Simulation summary

We ran rev-vdW-DF2 on zirconium(I) chloride (R-3m) and found that its E_f is -1.4 eV atom⁻¹. Experimentally, it has a formation enthalpy of -63 kcal/mol (single crystal, 298.15 K).

When cesium thallium molybdenum fluoride (Cs2TlMoF6) (Fm-3m) is calculated with r2SCAN+U, the mass per unit volume is 5.40 g/cm³ and the energy relative to competing phases is -41 meV atom⁻¹. Experimentally, it has a density of 5.32 g/cm³ (elpasolite, powder).

We ran PBE linear response, mean field on cobalt hydride (Co3H) (P6322) (transition: Curie) and found that its mean-field Curie temperature from linear-response theory is 1959 K.

When cubic perovskite RbVF3 (bands: r2scan) is calculated with constrained RPA (on r2SCAN's bands without spin), the cRPA Hubbard U for the frontier d bands is 7.4 eV, the on-site exchange interaction J of the frontier d bands in the constrained random-phase approximation is 0.50 eV, the U/W (cRPA, frontier d bands) is 6.96 and the ratio of the intersite electron-transfer energy cost to the hopping-induced orbital broadening is 8.33.

When Rb2CaSiS4 (I-42m) is calculated with r2SCAN+rVV10, the E_f is -1.5 eV atom⁻¹.

We ran r2SCAN on hafnium tantalum carbide (HfTaC2) (R-3m) and found that its bulk elastic modulus is 294 GPa.

When potassium acid sulfate (Pna21) (gap: G0W0) is calculated with the Bethe-Salpeter equation (on r2SCAN's bands), the BSE binding energy of the lowest singlet exciton is 1.541 eV, the splitting between the lowest singlet and the first non-dark singlet is 0.000 meV and the exciton singlet–triplet splitting is 261.9 meV.

When Cs2TlICl4 (P4/mmm) is calculated with HSE06, the theoretical VBM–CBM gap is 2.4 eV.

When calcium magnesium dicarbonate (R32) is calculated with r2SCAN, the atomic volume is 11 Å3/atom. Experiment gives CaMg(CO3)2 (R-3) a volume of 10.65 Å³/atom (diffraction).

When tellurium (I4/mmm) is calculated with PBE, the atomic volume is 33 Å3/atom. When Te (P3121) is measured, the volume is 33.99 Å³/atom (diffraction).

We ran r2SCAN on LiNbO3 (Cm) and found that its atomic volume is 17 Å3/atom. Experimentally, LiNbO3 (R3c) has a volume of 10.55 Å³/atom (diffraction).

When silver rhenium oxide (AgRe2O6) (P4/mmm) is calculated with r2SCAN, the atomic volume is 12 Å3/atom.